crystal & symmetry & system & functional & result & expt. \\
\hline
Nb$_{5}$S$_{2}$ & No. 139 & - & r2SCAN+D4 & magnetization M 0.00 μB per atom & - \\
Hg$_{3}$MgTe$_{4}$ & No. 121 & (110) facet & r2SCAN+rVV10 & surface energy per unit area 0.31 J/m^2 & - \\
Mo$_{3}$InTe$_{3}$ & No. 176 & - & r2SCAN+rVV10 & cell volume per atom 25.4 Å3/atom & - \\
GdNa$_{3}$I$_{6}$ & No. 14 & - & an estimate of Ce³⁺'s light (PBEsol ΔSCF and a learned potential's force constants, scaled to measurement) & estimated Ce³⁺ 5d–4f photoluminescence (PL) energy 3.18 eV & - \\
Zn(IO3)2 & P21 & - & HSE06 & E$_{f}$ -0.51 eV/atom & - \\
PdGd$_{4}$O$_{7}$ & No. 2 & - & r2SCAN & B$_{0}$ 151 GPa & - \\
CuIrHf & No. 63 & (130) facet & r2SCAN & work function Φ 4.20 eV & - \\
RuPb$_{7}$Rb$_{24}$F$_{48}$ & No. 2 & - & r2SCAN & computed bandgap energy 0.47 eV & - \\
ZnNb$_{8}$ & No. 139 & - & r2SCAN & magnetization M 0.00 μB per atom & - \\
LuLi$_{3}$Cl$_{6}$ & No. 5 & - & r2SCAN & electronic part of the relative permittivity at the r²SCAN level 2.83 & - \\
Y$_{2}$Cl$_{3}$ & No. 12 & (20$\bar{1}$) facet & r2SCAN+rVV10 & semi-local DFT electron affinity (EA) 2.93 eV; semilocal IP 3.76 eV & - \\
MgCu2 & Fd-3m & - & r2SCAN & cell volume per atom 14.0 Å3/atom & volume 14.42 Å³/atom (diffraction) \\
MgAg$_{2}$GeO$_{4}$ & No. 7 & carriers: holes & HSE06 & minimum effective mass of holes over all directions at the HSE06 level 4.71 m0; largest principal hole effective mass (HSE06) 12.08 m0; assured hole DOS mass m$_{dh}$ calculated with the HSE06 hybrid functional 5.65 m0; HSE06 hole complexity factor 1.3; assured N$_{v}$*K* for holes (HSE06) 1.3; smallest HSE06-calculated vertical energy distance from the hole band to the next band near the VB edge 0.02 eV & - \\
NiVTa & No. 38 & (010) facet, NM calculation & r2SCAN & work function Φ 4.22 eV & - \\
LaKO$_{2}$ & No. 166 & - & r2SCAN & magnetization M 0.00 μB per atom & - \\
Al$_{2}$ZnSiN$_{4}$ & No. 121 & (110) facet & r2SCAN+rVV10 & semi-local DFT electron affinity (EA) 2.64 eV; semilocal IP 6.43 eV & - \\